DFT results

Crystal, Space group, System, experiment, Theory, Remark, Result
Co-Ag-Cu compound CoAgCu2, "Pmm2, no. 25", +1.6% [001] uniaxial strain, -, PBEsol, -, cell length a 2.549 angstrom; b 4.210 angstrom; c-axis lattice parameter 4.708 angstrom; density ρ 9.661 g/cc; mean NN distance 2.526 angstrom; shortest center-to-vertex distance in the Co coordination polyhedron 2.529 angstrom
chalcopyrite CuInSe2, I-42d, -1% biaxial strain in the (001) plane, unstrained CuInSe2 (I-42d): volume = 24.29 Å³/atom (diffraction), PBE, -, volume 25 Å³/atom
YAlO3, R3m, -, -, rSCAN, -, m_e* 0.71 m₀
cubic perovskite LaFeO3, -, -, "LaFeO3 (orthorhombic perovskite, Pnma): saturation moment per atom = 0.0088 μB (single crystal, in a saturating field, weak ferromagnetic moment of canted antiferromagnet)", AM05, -, magnetization M 0.5 μ_B/atom
GaS (gallium sulfide), -, sheet, -, HSE06, -, conduction band minimum below the vacuum level 3.5 eV
WTi3Te8 (tungsten titanium telluride), "Imm2, no. 44", -, -, rev-vdW-DF2, -, density ρ 6.988 g/cc; mean NN distance 2.766 angstrom; cell length a 3.663 angstrom; b 27.37 angstrom; c-axis lattice parameter 6.391 angstrom; average Ti-site bond length (6 nearest neighbors) 2.781 angstrom
PbBi2RuO6, Pmm2, at 4 GPa, -, r²SCAN, -, volume 15 Å³/atom
Na4Li2MnO4 (sodium lithium manganese oxide), "P4_2/nmc, no. 137", -, -, r²SCAN, -, largest local magnetic moment (spin contribution) 4.420 μB
LiScS2, R-3m, "-3% biaxial strain in the (0001) plane, other dimensions held", -, r²SCAN, -, wavenumber of the lowest-lying optical phonon at the Brillouin zone centre (negative if imaginary) 209.6 cm-1
SbGa2P2As, "Imm2, no. 44", -, -, PET-OMAD-S (machine-learned potential), -, bulk modulus 50 GPa
MnB2 (manganese boride), "P6/mmm, no. 191", biaxially strained by +3% in the (0001) plane, "unstrained MnB2 (AlB2 type, P6/mmm): saturation moment per atom = 0.0833 μB (bulk magnetic measurements)", AM05, -, magnetization M 0.0 μ_B/atom
AuAg2Bi2, Cmce, -2.4% biaxial strain in the (100) plane, -, PBEsol, -, strain energy E_s 11.28 meV atom⁻¹; direction-averaged in-plane stress σ_ip (positive for tension) -3.732 GPa
Ta5VC6 (tantalum vanadium carbide), "Pmmm, no. 47", -, -, PET-MAD-S 1.6 (machine-learned potential), without LO-TO splitting, highest optical phonon frequency at Γ 638 cm-1
Sn4CSi3, "Pmm2, no. 25", -, -, PET-OMat-S (machine-learned potential), -, bulk modulus 62 GPa
L12 ScAl3, -, -, -, LDA, -, electronic density of states near the Fermi level (within about 0.2 eV) 0.316 states/eV per atom; Fermi velocity averaged over the Fermi surface 7.331 10⁵ m/s
Ti-Nb compound Ti9Nb, "P-6m2, no. 187", under 20 GPa, -, r²SCAN, -, volume 15 Å³/atom
Ag-Sn compound Ag2Sn3, "P-3m1, no. 164", -, -, PBE, -, formation energy per atom 0.1 eV atom⁻¹
In4PAs2Sb, "Pmm2, no. 25", biaxially strained by -1.2% in the (001) plane, -, PBEsol, -, longest In–X distance (X = first-shell neighbor) 2.790 angstrom; perpendicular strain ε_⊥ along the (001) normal 1.328 %
Co2Ni2GeSi3, "Pm, no. 6", biaxially strained by +3% in the (001) plane, -, GFN1-xTB (tight binding), -, volume 13 Å³/atom
LaYAl2O6 (lanthanum yttrium aluminum oxide), "Imm2, no. 44", -, -, PBE, doubtful, orientationally averaged effective hole mass (harmonic average) 1.049 m₀
TiSiN2O, "P2_1, no. 4", -, -, r2SCAN0, -, calculated electronic band gap 4.8 eV
B1 LiCl, -, biaxially strained by +1% in the (001) plane, -, PET-MAD-S 1.6 (machine-learned potential), -, strain energy E_s 0.673 meV atom⁻¹; direction-averaged in-plane stress σ_ip (positive for tension) 0.632 GPa
CaO (calcium oxide), -, -, "band gap = 6.9 eV (direct, optical)", HSE06@PBE, -, calculated electronic band gap 5.6 eV
Mn2SeTe, "P2/m, no. 10", -, "Mn2SeTe (alloy, P63mc): band gap = 2.7 eV (film, UV-visible optical transmission)", PBE, -, calculated electronic band gap 0.2 eV
Sc4AlN5 (scandium aluminum nitride), "C2/m, no. 12", -, -, optB88-vdW, doubtful: the gap is so narrow that the bands may be inverted, m_e* 0.27 m₀
AlB3N4, "Pmm2, no. 25", -, -, PBE+D3(BJ), -, m_e* 0.86 m₀
GeBiSbTe4, -, sheet, -, r²SCAN, -, calculated electronic band gap 0.6 eV
NaLiNb2O6 (sodium lithium niobium oxide), "R3, no. 146", -, -, WC, -, m_e* 1.27 m₀
aktashite (Cu6Hg3As4S12), -, -1.5% [0001] uniaxial strain, -, PBEsol, -, wavenumber of the lowest-lying optical phonon at the Brillouin zone centre (negative if imaginary) 37.26 cm-1
Ga4Al4N7P, Cm, -2.4% biaxial strain in the (010) plane, -, PBEsol, -, cell length a 21.24 angstrom; b 3.283 angstrom; c-axis lattice parameter 5.468 angstrom; density ρ 4.646 g/cc; mean NN distance 1.906 angstrom; shortest center-to-vertex distance in the Ga coordination polyhedron 1.935 angstrom
Zr-Ag-Cu compound Zr4AgCu, "C2/m, no. 12", biaxially strained by +0.75% in the (010) plane, -, r²SCAN, -, longest Cu–X distance (X = first-shell neighbor) 3.288 angstrom; perpendicular strain ε_⊥ along the (010) normal -0.681 %
cubic perovskite TlGeI3, -, -, -, PBEsol, -, wavenumber of the lowest-lying optical phonon at the Brillouin zone centre (negative if imaginary) -35.19 cm-1